First-principles data

Q: What does DFT-PBEsol give for vacancy-ordered double perovskite Cs₂TeCl₆ (under an applied pressure of 3 GPa) (remark: without LO-TO splitting)?
A: The ω_max(Γ) is 299 cm-1.
In the lab, Cs2TeCl6 (Fm-3m) at ambient pressure shows a highest zone-centre phonon of 286 cm⁻¹ (powder, Raman).

Q: What does DFT-PBEsol give for LaZn2 [P6/mmm] (+0.75% shear strain between [1-100] and [0001]) (remark: without LO-TO splitting)?
A: The ω_max(Γ) is 168 cm-1.